Calculated properties

| Compound | Space group | Case | observed | Method | Result |
|---|---|---|---|---|---|
| Ru₃Ge₂ | P3̄m1 | - | - | optB88-vdW | mean atomic volume 15.6 Å3/atom |
| ordered Zn₀.₂₅Cd₀.₂₅Hg₀.₅S | I4̄ | - | - | GLLB-SC | directionally averaged hole effective mass (harmonic mean) 0.256 m₀ |
| Zr₃Co₂In₃ | P6̄2m | - | - | PBEsol | formation enthalpy -0.41 eV atom⁻¹ |
| 8H-ZnS | - | biaxial ε_∥ = -2.4%, (101̄0) plane | unstrained ZnS (8-layer polytype, P63mc): volume = 19.71 Å³/atom (diffraction) | HISS | mean atomic volume 19.0 Å3/atom |